DFT results

Ba3Mg3Au6ZnCd2 [C2] by SevenNet-l3i5 (machine-learned potential) -> volume 26.1 Å³/atom
monoclinic magnesium cadmium selenide MgCd4Se5 [Cm, No. 8] by r2SCAN -> volume 28.3 Å³/atom
orthorhombic intermetallic MnPt4CoNi3 [Imm2, No. 44] by SevenNet-0 (machine-learned potential) -> volume 13.3 Å³/atom
tetragonal intermetallic Cu8Ni4InSn3 [I4mm, No. 107] by PBEsol -> volume 13.3 Å³/atom
orthorhombic Sb4SiSe4S4 [Imm2, No. 44] by HSE06 -> volume 27.5 Å³/atom
tetragonal intermetallic Li4Cd4TiAg [P4/m, No. 83] by r2SCAN -> volume 18.2 Å³/atom
hexagonal LaFI2 [P63/mmc, No. 194] by BLYP+D3(BJ) -> volume 30.4 Å³/atom
trigonal intermetallic FeMn2CoNi8 [P-31m, No. 162] by PBEsol -> volume 10.6 Å³/atom
Mg2GeSi2O8 [C2/m] by rigid-ion Morse (force field) -> volume 10.5 Å³/atom
K3BP2 [C2/c] by PET-OMat-S+D3(BJ) (machine-learned potential) -> volume 27.9 Å³/atom; vs measured: volume = 29.20 Å³/atom (diffraction)
monoclinic Ga3AlAs3Sb [Cm, No. 8] by PET-MAD-S 1.6 (machine-learned potential) -> volume 24.3 Å³/atom
monoclinic calcium aluminum selenide Ca2Al3Se6 [C2/m, No. 12] by PBEsol -> volume 22.6 Å³/atom